DFT results

Within DFT-PBEsol, a Si₅C(100) slab [I-4m2, #119] (d_slab = 5.3 Å, hydrogen termination) is found to have a calculated smallest direct gap of 0.193 eV. A sheet of SnSSe [P21/m] (2 layers) was studied in PBE+rVV10L, where its calculated smallest direct gap equals 0.878 eV. When InTe (P63/mmc) is measured, the band gap is 1.8 eV (film, 2 layers, scanning tunnelling spectroscopy). Within LAK, a sheet of InTe [R3m] (2 layers) is found to have a calculated smallest direct gap of 1.615 eV. Measurements on bulk Sn3N4 (Fd-3m) find a band gap of 1.6 eV (powder, soft X-ray absorption and emission spectroscopy). a beta-tritin tetranitride(0001) slab (3.4 Å slab) was studied in DFT-r2SCAN, where its calculated smallest direct gap equals 1.659 eV. When bulk LiInTe2 (tetragonal, I-42d) is measured, the band gap is 1.5 eV (direct). Within DFT-HSE06, the (11-20) surface of LiInTe2 [P3m1] (9.2 Å film) is found to have a calculated smallest direct gap of 1.833 eV. Within DFT-PBE, the (100) surface of In3Ga2P3As2 [Imm2] (4.1 Å film) is found to have a calculated smallest direct gap of 1.207 eV. Within HSE06@PBE, a SnGeSSe(11-20) slab [R3m, #160] (4.0 Å slab) is found to have a calculated smallest direct gap of 1.930 eV. Measurements on bulk LiI (NaCl structure, Fm-3m) find a band gap of 6.1 eV. a lithium iodide(001) slab [Fm-3m, #225] (14.8 Å slab) was studied in HSE06@PBE, where its calculated smallest direct gap equals 5.238 eV. In the lab, bulk Cu2O (Pn-3m) shows a band gap of 2.1 eV (298 K). a cuprite red copper oxide(111) slab (4.9 Å slab) was studied in WC, where its calculated smallest direct gap equals 0.762 eV. a GaAlNAs(11-20) slab [P3m1, #156] (5.3 Å slab) was studied in DFT (LDA), where its calculated smallest direct gap equals 1.117 eV. a dipotassium hexafluorotitanate(10-10) slab [P-3m1, #164] (4.9 Å slab) was studied in DFT-PBEsol, where its calculated smallest direct gap equals 4.962 eV. Sn2Ge2S3Te [Pm] was studied in HSE06@PBE, where its calculated smallest direct gap equals 0.942 eV. Within revPBE, a TiWO₅(100) slab [Pmn2₁, #31] (7.6 Å slab) is found to have a calculated smallest direct gap of 2.299 eV. a Sc₄InN₅(100) slab [C2/m, #12] (18.4 Å slab) was studied in HSE06+D3(BJ), where its calculated smallest direct gap equals 1.114 eV. When GaSe (P63mc) is measured, the band gap is 2.3 eV (film, 3 layers, 77 K, scanning tunnelling spectroscopy). A sheet of δ-GaSe [P63mc] (2 layers) was studied in PBE0@PBE, where its calculated smallest direct gap equals 2.919 eV. a sodium lanthanum oxide(11-20) slab [R-3m, #166] (7.2 Å slab) was studied in DFT-r2SCAN, where its calculated smallest direct gap equals 2.999 eV. an InAl₂Sb₃(11-20) slab [P3m1, #156] (9.0 Å slab) was studied in HSE06@PBE, where its calculated smallest direct gap equals 1.716 eV. Within DFT-r2SCAN, a silver tantalate(11-20) slab [R-3c, #167] (10.9 Å slab) is found to have a calculated smallest direct gap of 2.274 eV. Within PBE0@PBE, a (0001) film of Ge3N4 (about 8 Å thick, with P for the outermost N) is found to have a calculated smallest direct gap of 2.807 eV. Within DFT-HSE06, a Cd₂Zn₃S₃Se₂(11-20) slab [R3m, #160] (6.0 Å slab) is found to have a calculated smallest direct gap of 3.165 eV. In experiments on CdSe (P63mc), the band gap is 1.7 eV (300 K). wurtzite cadmium(II) selenide [P6₃mc, #186] was studied in HSE06@PBE, where its calculated smallest direct gap equals 1.304 eV. bulk Janus 3R-MoSSe was studied in DFT (LDA), where its calculated smallest direct gap equals 1.643 eV. SrIn₂SbP [P6₃mc, #186] was studied in HSE06@PBE (remark: doubtful: the gap is so narrow that the bands may be crossed or inverted), where its calculated smallest direct gap equals 0.174 eV. In the lab, GaTe (P63/mmc) shows a smallest direct gap of 1.45 eV (film, optical transmission). Within PBE+D3(BJ), a 2D sheet of β-gallium monotelluride (2L) is found to have a calculated smallest direct gap of 1.355 eV. Experimentally, bulk MgSiP2 (I-42d) has a band gap of 2.2 eV. Within DFT-PBE, a magnesium silicon diphosphide(010) slab [Pna2₁, #33] (12.1 Å slab) is found to have a calculated smallest direct gap of 1.792 eV. A 2D sheet of InGa₅Te₆ [Cm, #8] (2L) was studied in PBE0@PBE, where its calculated smallest direct gap equals 2.487 eV. Experimentally, bulk CuInS2 (I-42d) has a band gap of 1.57 eV. Within DFT-HSE06, a chalcopyrite copper indium disulfide(110) slab [I-42d, #122] (7.8 Å slab) is found to have a calculated smallest direct gap of 1.763 eV. The (110) surface of SnGe [F-43m] (4.3 Å film, hydrogen-capped) was studied in DFT-PBEsol, where its calculated smallest direct gap equals 1.811 eV. Zn₂SSe [P3m1, #156] was studied in HSE06@PBE, where its calculated smallest direct gap equals 2.626 eV. Within DFT-HSE06, a CsGaS₂-mC16(001) slab (5.5 Å slab) is found to have a calculated smallest direct gap of 3.809 eV. Within DFT-HSE06, a KRbAu₂(110) slab [Fm-3m, #225] (5.8 Å slab) is found to have a calculated smallest direct gap of 1.382 eV. Within HSE06@PBE, a (001)-oriented film of hafnium(IV) oxide (thickness t ≈ 8 Å) is found to have a calculated smallest direct gap of 4.837 eV.